| Crystal | Space group | System | Method | Calculated band gap [eV] | expt. |
|---|---|---|---|---|---|
| GaAl2AsSb2 | P3m1 | (11-20) surface, 6.4 Å film | HSE06@PBE | 0.7 | - |
| MoSeS | C2/m | - | HSE06@PBE | 1.3 | MoSeS (P3m1): optical gap 1.68 eV (film, 1 layer, photoluminescence) |
| Ba2PtH6 | Cmce | - | DFT-PBE | 1.6 | - |
| NiAs-type CrTe | - | (11-20) facet, 4.0 Å film | DFT-PBEsol | 0.0 | bulk CrTe (B8_1 (NiAs type), P63/mmc): band gap 0 eV (metallic, no gap) |
| ordered Sn0.5Si0.5O2 | Cmmm | - | PBE0@PBE | 4.8 | - |
| CrTaO4 | Pmn21 | (100) facet, 7.6 Å film | WC | 0.1 | bulk CrTaO4 (alloy, P42/mnm): band gap 2.82 eV (UV-vis diffuse reflectance) |
| ordered PbS0.5Se0.25Te0.25 | R3m | (11-20) facet, 8.8 Å film | r²SCAN0 | 2.7 | - |
| spinel Y2CdSe4 | - | - | r²SCAN+rVV10 | 1.1 | - |
| 3R-MoS2 | R3m | sheet, 2 layers | rSCAN | 1.3 | - |
| Pb2SO | Pmc21 | - | DFT-HSE06 | 1.3 | - |
| vacancy-ordered double perovskite Rb2PtCl6 | - | - | HSE06@PBE | 3.3 | - |
| tetragonal Fe2B | - | - | r²SCAN+rVV10 | 0.0 | band gap 0 eV (a metal, no gap) |
| ordered In0.5Al1.5O3 | R3 | - | PBE0@PBE | 5.9 | - |
| Co4NiPt3B4 | Amm2 | - | DFT-PBE | 0.0 | - |
| wurtzite CdSe | P63mc | - | r²SCAN+D4 | 1.1 | band gap 1.74 eV (300 K) |
| InI | Cmcm | - | HSE06@PBE | 1.7 | - |
| CsSrBr3 | Pnma | - | HSE06@PBE | 5.8 | - |
| BP | P63/mmc | sheet, 2 layers | DFT (LDA) | 0.3 | bulk BP (F-43m): band gap 2.0 eV (300 K) |
| SnZn3O4 | Cm | - | DFT-r2SCAN | 1.3 | - |
| tetragonal SrSnO3 | I4/mcm | - | HSE06@PBE | 3.4 | SrSnO3 (perovskite, Pnma): optical gap 4.06 eV |
| Ge2N2O | Cmc21 | - | DFT-PBE | 2.8 | - |
| antifluorite Mg2Ge | Fm-3m | - | HSEsol | 0.5 | band gap 0.57 eV (optical indirect gap) |
| cubic CuRh2O4 | - | - | DFT-PBEsol | 0.0 | - |
| BiSbSeTe2 | R3m | - | HSE06@PBE | 0.5 | - |
| NiS | - | (001) film, about 14 Å thick, with Se for the outermost S | DFT-PBEsol | 0.0 | - |
| InGa2P3 | Imm2 | - | HSE06@PBE | 2.1 | - |
| ScHO2 | Cmc21 | - | LAK | 5.1 | - |
| Mg2CdZnO4 | R3m | (11-20) surface, 4.7 Å film | DFT-PBE | 1.2 | - |
| Ta2O5 | Pmmn | (010) facet, 13.1 Å film | HSE06@PBE | 2.9 | Ta2O5 (phase not stated): band gap 4.0 eV (n-type) |
| C | Fd-3m | (110) facet, 20.1 Å film, hydrogen-capped | DFT-PBE | 2.0 | bulk C (diamond, Fd-3m): band gap 5.4 eV (300 K) |
| NiTeSe | P3m1 | (11-20) surface, 9.3 Å film | DFT-PBE | 0.0 | - |
| TiNbMo2 | Imm2 | (010) facet, 6.6 Å film | DFT (LDA) | 0.0 | - |